Within r²SCAN, Hf4C3N in R-3m ((0001) biaxial strain ε = -0.5% (a {111} plane of the underlying cubic structure)) is found to have a density of states within about 0.4 eV of the Fermi energy of 0.140 states/eV per atom. A (100) thin film of titanium monosilicide (TiSi) (~11 Å thick) was studied in LDA+SOC, where its work function Φ equals 4.1 eV. Within optB88-vdW, Au2Bi in Fd-3m (remark: doubtful) is found to have a density of states within about 0.4 eV of the Fermi energy of 0.228 states/eV per atom. Within MACE-MPA-0 (machine-learned potential), SnSi2S3O3 in P1 is found to have a polycrystalline shear wave velocity of 2.468 km s⁻¹ and a Debye temperature ΘD from the average sound velocity of 305.1 K. Within LAK, Li2TaNbO6 in R3 is found to have a calculated band gap of 4.1 eV. Within HSEsol, a 2D form of CrBr2Cl is found to have a magnetization M of 0.8 μ_B/atom. ZrTa4C5 (010) in Immm (thickness t = 4.5 Å) was studied in MACE-MPA-0 (machine-learned potential), where its surface energy σ equals 2.0 J/m². Within r²SCAN, bcc Fe in Im-3m (remark: doubtful) is found to have an average volume per atom of 12 Å^3/atom. Measurements on it find a volume of 11.64 Å³/atom (10 K, diffraction). The (101) surface of dihafnium silicide (Hf2Si) in I4/mcm (thickness t = 8.0 Å) was studied in LDA, where its work function Φ equals 3.7 eV. Within GGA-PBEsol, LiBaH3 in Pm-3m is found to have an a-axis lattice constant of 3.947 Å, a density of 3.979 g/cm³, a ⟨dNN⟩ of 2.137 Å and a mean separation ⟨d⟩ between barium and its 12 closest neighbors of 2.791 Å. As measured, it has a = 4.023 Å (inverse cubic perovskite, 298 K, XRD) and a density of 3.756 g/cm³ (perovskite, X-ray powder diffraction). Within r²SCAN, a neutral missing Pt atom (v_{Pt}) in PtPdTe4 in P21/c (24-atom cell, μi = μi(pure element)) (remark: doubtful: it includes the strain energy of another functional's geometry) is found to have a formation energy of 0.9 eV. Within HSEsol, sodium metasilicate (Na2SiO3) in Cmc21 is found to have a calculated largest Eg near the Fermi energy of 5.585 eV and a calculated energy gap between occupied and unoccupied states of 5.585 eV. Sb substituting for Si (site 2 of 2) in 4H-SiC in P63mc (1 in 16) was studied in GGA-PBEsol (remark: doubtful), where its energy of substitution equals 4.5 eV. Neutral antisite Si on the Sn sublattice (Si_{Sn}) in ordered Sn0.2Si0.8C in R3m (40-atom supercell) was studied in PBE+D3(BJ), where its calculated largest Eg near the Fermi energy equals 1.471 eV and its calculated energy gap between occupied and unoccupied states equals 1.471 eV. Within HSE06@PBE, a 2D form of ordered In0.5Al0.5Se is found to have a calculated band gap of 2.3 eV. Si2GeC in P-4m2 was studied in r²SCAN, where its density of states within about 0.4 eV of the Fermi energy equals 0.152 states/eV per atom. A 2D form of ScNbP2Br2 in Pm (2 layers thick) was studied in HSE03, where its calculated lowest direct band-gap energy E_dir equals 1.423 eV. A (001) thin film of magnesium metasilicate (MgSiO3) (≈7 Å thick, O → Se substitution at the outermost O sites) was studied in r²SCAN, where its calculated band gap equals 1.5 eV. ordered Cd0.5Zn0.5O (010) in Cm (thickness t = 5.1 Å) was studied in MACE-MPA-0+D3(BJ) (machine-learned potential), where its surface energy σ equals 1.1 J/m². fcc titanium (001) (thickness t = 8.2 Å) was studied in LDA, where its calculated band gap equals 0.0 eV. In experiments on bulk Ti (P63/mmc), the band gap is 0 eV (a metal, no gap). Within RPBE, the (001) surface of NiSi in Pmmn (18.7 Å film) is found to have a surface energy σ of 1.8 J/m². A Sb-on-Si substitution (Sb_{Si}) (site 2 of 4) in Si6CGe5 in Pmm2 (1/12 substitution) was studied in WC (remark: doubtful: it includes the strain energy of another functional's geometry), where its energy of substitution equals 0.3 eV. BiScSTe2 in R3m was studied in LDA, where its density of states within about 0.4 eV of the Fermi energy equals 0.246 states/eV per atom. Within GGA-PBE, the (010) surface of HfO2 in Pca21 (10.1 Å film) is found to have a calculated lowest direct band-gap energy E_dir of 3.592 eV. Measurements on bulk HfO2 (monoclinic, P21/c) find a smallest direct gap of 5.61 eV (powder, 300 K, diffuse reflectance).